DFT results

Compound	Space group	System	expt.	Method	Remark	Volume per atom [A^3/atom]
Ruddlesden–Popper Sr3V2O7	-	-	-	SevenNet-l3i5 (machine-learned potential)	-	13.2
MnFeGe	P63/mmc	-	-	DFT-PBEsol	-	11.8
Co2PtO4	Imma	-	-	DFT-PBE	not the ground state	11.2
Ta2AsP	Imm2	+1.5% uniaxial strain along [100]	-	PET-MAD-S 1.6 (machine-learned potential)	-	16.6
WTiNb2O8	Pm	-0.5% uniaxial strain along [001]	-	PET-OMat-S (machine-learned potential)	-	11.9
GaAl2Sb3	Imm2	-	-	DFT-PBE	-	30.3
GeSi3C4	P3m1	-	-	DFT (LDA)	-	10.6
Na2YV5O15	Cmmm	-	-	PBE+U	-	11.7
ZrSiO4	I41/amd	+0.5% biaxial strain in the (100) plane	unstrained ZrSiO4 (I41/amd): volume = 10.88 Å³/atom (diffraction)	PET-OMAD-S (machine-learned potential)	-	11.0
tetragonal SrSnO3	I4/mcm	-	SrSnO3 (Pnma): volume = 13.07 Å³/atom (diffraction)	DFT-PBEsol	-	13.2
GeSSe	P3m1	-	-	PBE+D3(BJ)	-	20.7
rutile WO2	P42/mnm	-	WO2 (P21/c): volume = 11.09 Å³/atom (diffraction)	DFT-PBEsol	-	11.0
Ge3Sn	P21/m	+1.6% biaxial strain in the (001) plane	-	DFT (LDA)	-	25.1
wurtzite BN	-	-0.8% uniaxial strain along [11-20]	unstrained BN (F-43m): volume = 5.91 Å³/atom (diffraction)	PET-OMAD-S (machine-learned potential)	-	5.8
TiNb3Li4	Im-3m	-1% biaxial strain in the (111) plane	-	DFT-PBEsol	-	14.6
ZrRuN2	R-3m	+1% biaxial strain in the (0001) plane	-	DFT-PBE	-	10.8